First-principles data

## GeSi in #156, ε_biax = +3% in the (0001) plane
PBE results
theoretical band gap: 0.0 eV
measured: Si0.5Ge0.5 (alloy, amorphous): optical gap 1.45 eV (film, hydrogenated a-Si,Ge:H, about 50 at.% Ge, glow discharge, Tauc plot)

## AlGaLi₂O₄ in #12, ε_biax = +2% in the (001) plane
PBE+D3 results
theoretical band gap: 4.5 eV

## Ga6N5As in R32, at 4.5 GPa
HSE06@PBE results
theoretical band gap: 1.2 eV

## Sn6SSe2Te3 in C2/m, -1% biaxial strain in the (001) plane
HSE06 results
remark: doubtful: the step to a band edge, which was taken from another method's bands, may not hold here
theoretical band gap: 0.0 eV

## Ga₂InN₄Y in #156
GW (G₀W₀@PBE) results
theoretical band gap: 1.5 eV

## CGe₂Si in #8, uniaxial strain ε = +4.5% along [001]
PBEsol results
theoretical band gap: 0.0 eV

## O₃ScY in #156
HSE06 results
theoretical band gap: 5.4 eV
measured: O3ScY (phase not stated): band gap 5.8 eV (film, co-sputtered on Ge)

## β-ClCu
GW (G₀W₀@LDA) results
theoretical band gap: 1.8 eV
measured: ClCu (F-43m): band gap 3.4 eV

## defect chalcopyrite Ga₂HgS₄ in #82
HSE06@PBE results
theoretical band gap: 2.6 eV
measured: band gap 2.79 eV

## Al₂LaO₆Sc in #155, at a pressure of 7.5 GPa
PBEsol results
theoretical band gap: 3.8 eV

## Al₄CoNiPt₂ in #107
r2SCAN results
theoretical band gap: 0.0 eV

## O₆Pb₂SnTi in #99, at a pressure of 3 GPa
PBE results
theoretical band gap: 1.7 eV

## FeSiZn₂ in #225, at a pressure of 12 GPa
r2SCAN results
theoretical band gap: 0.0 eV

## AlInN₂ in #156
HSE06 results
theoretical band gap: 2.1 eV
measured: Al0.5In0.5N (alloy, wurtzite, P63mc): optical gap 2.56 eV (film, sputtered on sapphire, degenerate n-type 10^20-10^21 cm-3, Burstein-Moss shifted)

## 3C-SiC in F-43m, +1.5% biaxial strain in the (111) plane
GLLB-SC results
theoretical band gap: 2.4 eV
measured: unstrained SiC (cubic, F-43m): band gap 2.39 eV (300 K)

## Al₅InN₆ in #156
HSE06 results
theoretical band gap: 2.6 eV

## Ca₂F₂O in #65, at a pressure of 4.5 GPa
HSEsol results
theoretical band gap: 4.5 eV

## MoS₄W in #187
revPBE results
theoretical band gap: 0.8 eV
measured: MoS4W (alloy, P63/mmc): band gap 1.4 eV (photoluminescence at ambient conditions)

## Al₃AsNP in #156, +2.4% strain along [0001], no Poisson relaxation
PBEsol results
theoretical band gap: 0.0 eV

## MnNi2SnS6 in Cm
LDA results
theoretical band gap: 0.0 eV

## TaZrMo4 in F-43m, at 10 GPa
r2SCAN results
theoretical band gap: 0.0 eV

## AuCu3-type In₃Sc, uniaxial strain ε = -1.2% along [111]
PBE results
theoretical band gap: 0.0 eV

## Al₂N₄ZnZr in #6
HSE06@PBE results
theoretical band gap: 3.7 eV

## CoCu in #187, ε_biax = +1.6% in the (10-10) plane
PBE results
theoretical band gap: 0.0 eV

## rutile GeO2 in P42/mnm
PBEsol results
remark: doubtful
theoretical band gap: 1.4 eV
measured: band gap 4.6 eV (rutile, single crystal, spectroscopic ellipsometry)

## Mg₅O₆Zn in #65
PBE results
theoretical band gap: 2.9 eV

## ZrO2 in P42/nmc, -2.4% biaxial strain in the (001) plane
HSE06@PBE results
theoretical band gap: 6.2 eV
measured: unstrained ZrO2 (tetragonal, P42/nmc): band gap 5.8 eV

## Hf3TiO8 in Immm, -1.5% uniaxial strain along [100]
revPBE results
theoretical band gap: 2.7 eV

## CuAu-ordered InGaP2 in P-4m2
HSEsol results
theoretical band gap: 1.8 eV
measured: InGaP2 (phase not stated): band gap 1.83 eV (p-type)

## cubic Cs₃Sb in #225, at a pressure of 1.5 GPa
r2SCAN results
theoretical band gap: 1.2 eV
measured: Cs3Sb (DO3, Fm-3m) at ambient pressure: band gap 1.6 eV

## AlCu₂InO₄ in #12, uniaxial strain ε = -1% along [100]
PBE results
theoretical band gap: 1.1 eV

## SSeZn₂ in #8, +1% (100) biaxial strain, out-of-plane dimension fixed
HSE06@PBE results
theoretical band gap: 2.7 eV